First-principles data

Task: estimate the DFT-PBEsol result for HfTa5C6 in P-3m1 (-2.4% uniaxial strain along [0001]).
Answer: volume 11 Å³/atom

Task: estimate the DFT-r2SCAN result for tetragonal Sr$_3$ZrTi$_2$O$_9$ in P4/mmm (+1% (110) biaxial strain).
Answer: lattice constant a 4.019 Å, lattice constant c 12.06 Å, density 5.065 g/cm³, mean distance to the nearest neighbour 2.140 Å, shortest distance from Ti to its first shell of neighbours 1.934 Å and longest distance from Ti to its first shell of neighbours 2.009 Å

Q: What does MS2 give for Ge3C in P-4m2 (remark: doubtful)?
A: The density of states within about 0.2 eV of the Fermi level is 0.071 states/eV per atom.

Task: estimate the DFT-PBEsol result for a sheet of TlI.
Answer: lattice constant a 4.839 Å, mean distance to the nearest neighbour 3.237 Å and height between the outermost atoms 3.391 Å

Q: What does DFT-PBE give for hexagonal Zr$_6$AlSb in P$\bar{6}$m2 (external pressure of 7.5 GPa)?
A: The volume is 20 Å³/atom.

Q: What does PET-OMat-S (machine-learned potential) give for CuAu-ordered GaAlAs$_2$ (+1% (001) biaxial strain) (remark: without LO-TO splitting)?
A: The top optical phonon is 352 cm-1.

Task: estimate the LDA (VWN) result for CoNi in Pm-3m.
Answer: net moment 1.1 μB/atom
Experimentally, Co0.5Ni0.5 (alloy, fcc, Fm-3m) has a saturation moment per atom of 1.173 μB (298 K).

Q: What does PET-OMat-S (machine-learned potential) give for wurtzite magnesium telluride (-0.5% (0001) biaxial strain)?
A: The volume is 34 Å³/atom.
In the lab, unstrained MgTe (P63mc) shows a volume of 32.42 Å³/atom (diffraction).

Task: estimate the DFT (LDA) result for tetragonal Bi$_2$S$_2$Te in I4$_1$md.
Answer: volume 30 Å³/atom

Q: What does DFT-PBE give for L12 MnPd$_3$ in Pm$\bar{3}$m?
A: The density is 10.30 g/cm³, the mean distance to the nearest neighbour is 2.773 Å, the lattice constant a is 3.922 Å and the mean distance from the Pd site to its 12 nearest neighbours is 2.773 Å.

Q: What does rigid-ion Morse (force field) give for rhombohedral ScZnAlO$_4$ in R3m?
A: The bulk modulus is 201 GPa.

Q: What does revTPSS give for monoclinic VPd$_3$Ni$_2$SiGe$_2$ in Pm (+2.4% (001) biaxial strain)?
A: The net moment is 0.2 μB/atom.

Q: What does rigid-ion Morse (force field) give for monoclinic GeZr$_2$O$_6$ in C2 (remark: doubtful: it relaxed to a cell whose proportions differ from the given one's by over 8%)?
A: The volume is 18 Å³/atom.

Task: estimate the DFT-PBEsol result for orthorhombic Re$_5$Ni in Cmmm (external pressure of 7.5 GPa).
Answer: density 20.11 g/cm³, mean distance to the nearest neighbour 2.645 Å and mean distance from the Re site to its 14 nearest neighbours 2.836 Å

Q: What does HSE06@PBE give for a 2D sheet of Mg$_2$SnBr$_6$?
A: The electron affinity is 3.2 eV.

Task: estimate the DFT-HSE06 result for orthorhombic MgZn$_3$Te$_4$ in Amm2.
Answer: calculated smallest direct gap 2.154 eV
In the lab, MgZn3Te4 (alloy, F-43m) shows a band gap of 2.4 eV (UV-vis-NIR transmittance).

Task: estimate the DFT-PBEsol result for cubic ytterbium monotelluride in Fm$\bar{3}$m (at the lattice parameters of EuTe) (remark: 4f levels left out).
Answer: calculated smallest direct gap 2.409 eV

Task: estimate the PET-OMAD-S+D3(BJ) (machine-learned potential) result for monoclinic YSc$_3$InN$_5$ in Cm.
Answer: lowest optical phonon at the zone centre (negative if imaginary) 136.2 cm⁻¹

Task: estimate the rev-vdW-DF2 result for a sheet of NbWSe4.
Answer: work function 5.6 eV

Task: estimate the DFT (LDA) result for monoclinic ZrAl$_5$C$_6$ in C2/m (+4.5% shear deformation between [010] and [001]).
Answer: density of states within about 0.4 eV of the Fermi level 0.519 states/eV per atom

Task: estimate the PET-MAD-S 1.6 (machine-learned potential) result for cubic CsHgBr$_3$ in Pm$\bar{3}$m (-2% strain applied along the [111] axis).
Answer: volume 35 Å³/atom
As measured, unstrained CsHgBr3 (Pm-3m) has a volume of 38.42 Å³/atom (diffraction).

Task: estimate the PBE+U result for monoclinic Cr$_3$Sn$_2$O$_9$ in Cc.
Answer: net moment 0.3 μB/atom

Q: What does HSE03 give for alpha-ferrous sulphate (+1.2% strain applied along the [100] axis)?
A: The largest spin moment on one atom is 3.721 μB.
In the lab, unstrained FeSO4 (orthorhombic, Cmcm) shows an ordered moment of 4.1 μB (for Fe, 4.2 K).

Task: estimate the GLLB-SC result for rhombohedral scandium aluminate in R3c (remark: doubtful).
Answer: mean electron mass 3.27 m_e